Computed values

Compound & Symmetry & Case & experiment & Theory & Remark & Result \\
\hline
Ge1 Hf1 O4 & P21/c & - & - & revPBE & - & electron effective mass m* 0.41 m_e \\
Ag2In4Sn & I4mm & +1.6% biaxial strain in the (100) plane & - & PBEsol & - & electronic density of states near the Fermi level (within about 0.2 eV) 0.444 states/eV per atom; elastic strain energy 2.587 meV atom⁻¹; average in-plane stress (tensile positive) 1.117 GPa \\
2H-zinc selenide & - & (0001) in-plane biaxial strain of +0.75% & unstrained ZnSe (zinc blende, F-43m): highest zone-centre phonon = 205 cm⁻¹ (powder, 300 K, Raman scattering) & PBEsol & without LO-TO splitting & highest optical phonon frequency at Γ 213 1/cm \\
Cd1 Cu1 O4 Sn2 & Pm & - & - & PBE & - & electronic density of states near the Fermi level (within about 0.2 eV) 0.134 states/eV per atom \\
Al1 As3 In2 & I-4m2 & under biaxial strain of -3.6% in the (110) plane, other dimensions fixed & - & PET-OMat-S (machine-learned potential) & - & elastic strain energy 29.05 meV atom⁻¹; average in-plane stress (tensile positive) -5.094 GPa \\
Ge1 In3 & Fm-3m & - & - & PBEsol & - & mass per unit volume 7.272 g cm⁻³; mean NN distance 3.139 angstrom; a 7.249 angstrom; mean Ge-site bond distance (CN = 8) 3.139 angstrom \\
Se5 Ta2 & Cmmm & - & - & PBE & without LO-TO splitting & highest optical phonon frequency at Γ 238 1/cm \\
CrFePtPd & Pmm2 & - & - & CHGNet 0.3.0 (machine-learned potential) & - & volume 13.7 Å^3/atom \\
Co1 Pd1 & Pmmn & (010) in-plane biaxial strain of +1.5% & - & PET-OMat-S (machine-learned potential) & - & volume 13.4 Å^3/atom \\
titanium dioxide & Pnma & - & TiO2 (P42/mnm): volume = 10.40 Å³/atom (diffraction) & GFN1-xTB (tight binding) & doubtful: it relaxed to a cell whose proportions differ from the given one's by over 8% & volume 14.8 Å^3/atom \\
CrMo2CN2 & Imm2 & - & - & MACE-MPA-0 (machine-learned potential) & - & volume 9.8 Å^3/atom \\
boron phosphide & Fmm2 & - & BP (phase not stated): band gap = 2.1 eV (approximate value) & optB88-vdW & - & theoretical band gap 0.19 eV \\
WReTe4 & P-6m2 & - & - & PBE & doubtful: it includes the strain energy of another functional's geometry & formation energy per atom 0.06 eV atom⁻¹ \\
L10 NiZn & P4/mmm & - & volume = 12.19 Å³/atom (diffraction) & PBE & - & volume 12.1 Å^3/atom \\
Co2 Pd3 Si10 & I4/mmm & same cell size and shape as Co2Ni3Si10 & - & PBEsol & - & mean NN distance 2.287 angstrom; mean Pd-site bond distance (CN = 8) 2.362 angstrom \\
Ag3Cd & P63/mmc & +2% uniaxial strain along [11-20] & - & PBEsol & - & theoretical band gap 0.00 eV \\